First-principles data

formula  symmetry  case  theory  remark  cell volume per atom [Å^3/atom]  expt.
monoclinic AuCu3Sn4 intermetallic  P2/m, monoclinic  at 4.5 GPa  PBE  -  19.5  -
monoclinic zirconium titanium vanadium nitride ZrTiV2N4  P2/m, monoclinic  -  r2SCAN  doubtful  9.7  -
MgZnSSe  P3m1  -  PBE  -  23.4  -
monoclinic gallium aluminum arsenide Ga5AlAs6  Cm, monoclinic  -1% biaxial strain in the (001) plane  GFN1-xTB (tight binding)  -  23.3  -
w-BN  -  +1.5% biaxial strain in the (0001) plane  PBE  -  6.1  unstrained BN (F-43m): volume 5.91 Å³/atom (diffraction)
K2BiSbO6  R3  -1.5% biaxial strain in the (10-10) plane  PBEsol  -  16.2  -
monoclinic NbAsP  Cm, monoclinic  -2.25% uniaxial strain along [010]  PBEsol  -  16.4  -
monoclinic lead cadmium selenide Pb3CdSe4  C2/m, monoclinic  -1.5% biaxial strain in the (100) plane  GFN1-xTB (tight binding)  -  25.3  -